{"compound": "Cs3NaMoWO8", "space_group": "P3m1, no. 156", "system": "(0001) in-plane biaxial strain of -1%", "method": "GGA-PBEsol", "volume [Å³ per atom]": 19.8}
{"compound": "NaBaSF", "space_group": "P4/nmm", "method": "RS-DDH", "theoretical band gap [eV]": 5.34}
{"compound": "Sr2Mn2OS2F2", "space_group": "I4/mmm, no. 139", "method": "SevenNet-l3i5 (machine-learned potential)", "remark": "without LO-TO splitting", "top optical phonon [cm⁻¹]": 333}
{"compound": "Sn3PbSi2", "space_group": "Imm2, no. 44", "method": "r2SCAN meta-GGA", "lattice constant a [Å]": 4.396, "lattice constant b [Å]": 4.431, "lattice constant c [Å]": 18.89, "density [g/cm³]": 5.590, "mean distance to the nearest neighbour [Å]": 2.676, "shortest distance from Pb to its first shell of neighbours [Å]": 2.692}
{"compound": "KNa2BiBr6", "space_group": "R3, no. 146", "method": "HSE06 hybrid DFT", "theoretical band gap [eV]": 4.52}
{"compound": "NaCl-type SrO", "system": "(110) in-plane biaxial strain of -1.2%", "measured": "unstrained SrO (Fm-3m): volume 17.19 Å³/atom (298 K, diffraction)", "method": "GGA-PBEsol", "volume [Å³ per atom]": 16.6}
{"compound": "LaLuV2O8", "space_group": "I-4m2, no. 119", "system": "+1% (001) biaxial strain, out-of-plane dimension fixed", "method": "r2SCAN+rVV10", "energy relative to the unstrained cell [meV/atom]": 2.393, "mean in-plane stress, positive in tension [GPa]": 2.683}
{"compound": "LuScV2O8", "space_group": "I-4, no. 82", "method": "r2SCAN meta-GGA", "elastic constant C33 [GPa]": 236.1, "elastic constant C44 [GPa]": 53.89, "Poisson's ratio (Hill average)": 0.339, "longitudinal speed of sound in a polycrystal [km/s]": 6.626, "transverse speed of sound in a polycrystal [km/s]": 3.273, "elastic Debye temperature [K]": 493.9}
{"compound": "YAuC2", "space_group": "Amm2, no. 38", "system": "lattice fixed to that of YRhC2", "method": "HISS", "theoretical band gap [eV]": 0.00}
{"compound": "Rb2PtS2", "space_group": "Immm, no. 71", "method": "DD-RSH-CAM", "theoretical band gap [eV]": 3.19}
{"compound": "CaMg2N2", "space_group": "P-3m1, no. 164", "system": "uniaxial strain ε = -0.75% along [0001]", "method": "r2SCAN meta-GGA", "mean transverse strain [%]": 0.143}
{"compound": "Pt4Cu3", "space_group": "R3, no. 146", "method": "DFT-LDA", "density of states within about 0.2 eV of the Fermi level [states/eV per atom]": 0.816}
{"compound": "NbNi4Ga", "space_group": "C2/m", "system": "-1% biaxial strain in the (010) plane", "method": "SevenNet-0 (machine-learned potential)", "lowest optical phonon at the zone centre (negative if imaginary) [cm⁻¹]": 105.9}
{"compound": "B4NPAs2", "space_group": "Pm, no. 6", "method": "MACE-MPA-0 (machine-learned potential)", "volume [Å³ per atom]": 11.5}
{"compound": "Y3Zn2", "space_group": "Cmmm, no. 65", "method": "r2SCAN meta-GGA", "density [g/cm³]": 5.133, "mean distance to the nearest neighbour [Å]": 2.901, "lattice constant a [Å]": 4.379, "lattice constant b [Å]": 15.33, "lattice constant c [Å]": 3.832, "mean distance from the Zn site to its 9 nearest neighbours [Å]": 2.979}
{"compound": "BaAg2Br8", "space_group": "I422, no. 97", "system": "[110] axis strained by +2%, remaining dimensions unchanged", "method": "PET-MAD-S 1.6 (machine-learned potential)", "remark": "doubtful: it relaxed to a cell whose proportions differ from the given one's by over 8%", "energy relative to the unstrained cell [meV/atom]": 1.001, "uniaxial stress, positive in tension [GPa]": 0.454}